Gd4C2Br3 (Pnma): theory against experiment

Volume: calculated: r²SCAN 23.31 Å³/atom | expt.: 22.88 Å³/atom (diffraction)